DFT results

| Compound | Symmetry | System | expt. | Method | Remark | Result |
|---|---|---|---|---|---|---|
| HfCoNiSi2 | P4_2/mmc | - | - | MACE-MPA-0 (machine-learned potential) | - | formation energy -0.76 eV/atom |
| Cs2Sn2Cl3Br3 | Pmm2 | (001) biaxial strain, ε_∥ = +2.4%, ε_⊥ = 0 | unstrained CsSnCl1.5Br1.5 (alloy, Pm-3m): band gap 2.26 eV (diffuse reflectance) | hybrid DFT (HSE06) | - | calculated smallest direct gap 1.708 eV |
| ordered Ge0.5Si0.5O2 | P321 | - | - | DFT (PBEsol) | - | volume 16.9 Å³/atom |
| AgBP2S6 | - | nanosheet, biaxial strain ε_∥ = -1.5% | - | DFT (PBEsol) | doubtful | electron effective mass 0.69 m_e |
| wurtzite ZnS | P63mc | - | - | Stillinger-Weber (force field) | - | energy relative to the P3m1 structure 0.01 meV/atom |
| LaYSc2O6 | I-42m | +0.5% biaxial strain parallel to (110) | - | MACE-MPA-0 (machine-learned potential) | - | energy relative to the unstrained cell 0.701 meV/atom; mean in-plane stress, positive in tension 1.719 GPa |
| Sc2Ni2N3Br3 | P-6m2 | - | - | PW91 | - | density of states within about 0.2 eV of the Fermi level 0.381 states/eV per atom |
| fluorite-type NiSi2 | - | - | volume 13.17 Å³/atom (diffraction) | DFT (r2SCAN) | - | volume 13.0 Å³/atom |
| Mg6CdZnO8 | P4/mmm | +0.75% biaxial strain parallel to (001) | - | DFT (PBE) | - | volume 10.4 Å³/atom |
| Ta2W | Fmmm | -0.75% uniaxial strain along [100] | - | DFT (PBEsol) | - | calculated band gap 0.00 eV |
| Mg2LiIr3In2 | P-4m2 | - | - | optB88-vdW | doubtful: it includes the strain energy of another functional's geometry | formation energy -0.36 eV/atom |
| KLaZr2O6 | I-42m | - | - | DFT (r2SCAN) | - | lattice constant a 5.746 Å; lattice constant c 8.416 Å; density 5.455 g/cm³; mean distance to the nearest neighbour 2.203 Å; shortest distance from K to its first shell of neighbours 2.777 Å; longest distance from K to its first shell of neighbours 3.561 Å |